Formula; Space group; System; expt.; Method; Remark; Result
Cr₃C₂ (trichromium dicarbide); Pnma; -; shear modulus 182 GPa (polycrystal, ultrasonic interferometry), Young's modulus 400 GPa (orthorhombic, approximate value), Poisson's ratio 0.28; optB86b-vdW; -; "orientation-averaged shear modulus G 175 GPa; aggregate Young's modulus 447 GPa; isotropic Poisson ratio ν 0.276; C11 500 GPa; C12 229 GPa; C13 243 GPa"
Cs2 Hg1 Se8 Sn3; P2₁2₁2₁; -; -; r2SCAN+rVV10; -; E_form -0.72 eV per atom
B3 Cd4 Lu1 O10; Cm; -; volume 11.77 Å³/atom (293 K, diffraction); rVV10; -; atomic volume 12.2 A^3/atom
Ba1 Gd2 O5 Zn1; Pnma; -; -; revPBE+D3; -; E_form -2.83 eV per atom
double perovskite barium nickel tungstate; -; -; -; optB86b-vdW; -; "longitudinal velocity of sound 5.52 km s⁻¹; shear sound velocity 3.06 km s⁻¹; Debye temp. 430 K"
rhombohedral silver tantalate; R3c; -; -; PBE+D3; -; E_form -1.99 eV per atom
CeIr2; Fd-3m; -; a = 7.571 Å (C15 Cu2Mg type); r2SCAN+D4; -; a 7.561 angstrom
Al1 B1 O4 Pb1; Pnma; -; a = 6.921, b = 5.713, c = 8.021 Å (295 K, powder neutron diffraction, on the paper's own axes); vdW-DF3-opt2; -; "a 6.833 angstrom; b-axis length 5.769 angstrom; c 8.200 angstrom"
B2 TiCo; Pm3̄m; -; -; vdW-DF-cx; -; atomic volume 12.8 A^3/atom
monazite neodymium orthophosphate; -; -; b = 6.95 Å (diffraction, on the paper's own axes); PBE+D3; -; "a 6.422 angstrom; b-axis length 6.995 angstrom; c 8.162 angstrom; interaxial angle β 126.14 degrees"
As2 Eu1 In2; P6₃/mmc; -; -; PBE; -; "longitudinal velocity of sound 3.56 km s⁻¹; shear sound velocity 2.05 km s⁻¹; Debye temp. 222 K"
PbCl2-type tin(II) chloride; -; -; band gap 3.9 eV (300 K, diffuse reflectance); PBE0; -; calculated lowest direct bandgap 4.76 eV
rhombohedral titanium(III) fluoride; -; -; -; r2SCAN; -; Ti spin moment 0.72 μB
K₂Mo₃O₁₀ (dipotassium trimolybdate); C2/c; -; -; HSEsol; -; E_form -2.06 eV per atom
gamma-TiAl; P4/mmm; -; -; revPBE; -; "C33 166 GPa; C44 108 GPa; C66 41.6 GPa"
Eu₂O₂(SO₄) (europium oxysulfate); C2/c; -; -; vdW-DF-cx; -; net magnetic moment μ 1.33 μB per atom
lacunar spinel GaMo₄S₈; F4̄3m; -; a = 9.73 Å (single crystal, X-ray diffraction); HSE06; -; a 9.738 angstrom
Cu3Au-type PtCu₃; -; -; formation enthalpy -43.19 kJ/mol (powder, direct synthesis calorimetry); PBE; -; E_form -0.14 eV per atom
chalcopyrite cadmium silicon diarsenide; I4̄2d; structure relaxed with r2SCAN+rVV10; -; r2SCAN; of the electrons alone, at long wavelengths; "real part of the refractive index 3.36; birefringence magnitude 0.0164"
thiospinel iron thiochromite; -; -; Debye temperature 250 K (cubic spinel, Moessbauer Debye temperature, Moessbauer spectroscopy); PBE+U; -; "longitudinal velocity of sound 5.93 km s⁻¹; shear sound velocity 3.07 km s⁻¹; Debye temp. 384 K"
iodargyrite (silver(I) iodide); -; -; band gap 2.8 eV; r2SCAN; -; calculated lowest direct bandgap 1.82 eV
C14 CaMg₂; -; -; volume 28.74 Å³/atom (293 K, diffraction); rev-vdW-DF2; -; atomic volume 27.8 A^3/atom
kagome CsTi₃Bi₅; -; -; -; optB88-vdW; -; E_form -0.34 eV per atom
spinel cobalt(II,III) sulfide; -; -; -; r2SCAN+D3; in its own antiferromagnetic order; net magnetic moment μ 0.00 μB per atom